First-principles data

Sr3P2O(310) (space group #127) by r2SCAN+rVV10 -> specific surface energy 0.99 J m-2
Zn2SrO3 (space group #71) by HSE06 hybrid DFT -> E_form -1.90 eV atom⁻¹
HfZrWC3 (space group P63mc) by r2SCAN meta-GGA -> E_form -0.74 eV atom⁻¹
Ca2BaBr6 (space group #162), temperature: 300 by Boltzmann equation in PET-MAD, on a structure that the potential relaxed and DFT didn't -> coherence fraction κC/κL at 300 K (MLIP, BTE) 37.84 %, 4ph share of the total scattering rate of heat-carrying phonons at 300 K (phonon BTE with an ML potential) 27.7 %, phonon mean-free-path at a normalised accumulated thermal conductivity of 0.5 at 300 K (Peierls–Boltzmann equation, ML interatomic potential) 1.7 nm, aa component of the lattice thermal conductivity tensor at 300 K (phonon Boltzmann equation, ML interatomic potential) 0.54 W m⁻¹ K⁻¹, MLIP-based phonon thermal conductivity in the b direction at 300 K from Boltzmann transport theory 0.54 W m⁻¹ K⁻¹, lattice thermal conductivity along [001] at 300 K obtained by solving the BTE with MLIP force constants 0.42 W m⁻¹ K⁻¹
Ti4MgC2N3(0001) (space group #156) by r2SCAN meta-GGA -> specific surface energy 1.87 J m-2
Ge2MoO6 (space group #12) by r2SCAN+rVV10 -> modulus of elasticity in shear 131 GPa, Young's modulus E 335 GPa
Ac6O5I6 (space group #25) by r2SCAN+rVV10 -> net magnetic moment μ 0.00 μB per atom
Hg2MgSe2S (space group #36) by HSE06 hybrid DFT -> valence band complexity factor Nv*K* from HSE06 0.9, smallest principal hole effective mass (HSE06) 0.59 m_e, HSE06 hole effective mass along the heaviest direction 1.54 m_e, HSE06 minimum direct VB1–VB2 splitting near the VBM 0.04 eV, assured valence-band Fermi surface complexity factor Nv*K* from HSE06 0.9, assured valence-band density of states effective mass at the HSE06 level 0.85 m_e
MgPbI4(11-1) (space group #10) by r2SCAN+rVV10 -> specific surface energy 0.22 J m-2
GaCo3Th2(10-12) (space group #194) by RPBE -> DFT (RPBE) adsorption energy for N* -1.15 eV
FeVO4 (iron vanadate) (space group #152) by r2SCAN+U -> V/N 16.4 Å3/atom [experimental value: FeVO4 (Cmcm): volume 11.86 Å³/atom (diffraction)]
Zr3C2As2 (space group #166) by r2SCAN meta-GGA -> V/N 15.8 Å3/atom
NaCl-type neodymium nitride by r2SCAN meta-GGA -> ρ_calc 7.67 g/cc [experimental value: density 7.69 g/cm³ (cubic, 298 K)]
Tc2MoCa2O12 (space group #15) by r2SCAN meta-GGA -> theoretical bandgap energy 2.81 eV
powellite (calcium molybdate), (101) facet by r2SCAN+rVV10 -> specific surface energy 0.85 J m-2
AlAu (space group #129) by r2SCAN meta-GGA -> theoretical bandgap energy 0.00 eV [experimental value: AlAu (monoclinic B31, P21/m): band gap 0 eV (metallic, no gap)]